Cl$_{4}$MnRb in R$\bar{3}$ / HSE06 / average volume per atom: 29.9 A^3/atom
cesium trifluorostannate (CsSnF$_{3}$) in Cmcm / r²SCAN+rVV10 / average volume per atom: 22.8 A^3/atom [experiment: CsSnF3 (P21/c): volume = 22.72 Å³/atom (296 K, diffraction)]